Computed values

Within PBEsol, the (100) facet of silver gold sulfide AgAuS (space group Cmcm) (8.9-Å-thick slab) is found to have an ionization potential of 5.46 eV.
B31 nickel monosilicide was studied in SevenNet-0 (machine-learned potential), where its average volume per atom equals 12.2 A^3/atom. In the lab, it shows a volume of 12.10 Å³/atom (diffraction).
Within AM05, CrHf2CN2 (space group P3m1) is found to have a density of states N(E) averaged over approximately EF ± 0.4 eV of 0.261 states/eV per atom, a spin polarization near EF of -3.14 % and a maximum local spin moment of 2.079 μB.
α-bismuth was studied in LDA, where its average volume per atom equals 34.0 A^3/atom. In experiments on it, the volume is 35.07 Å³/atom (78 K, diffraction).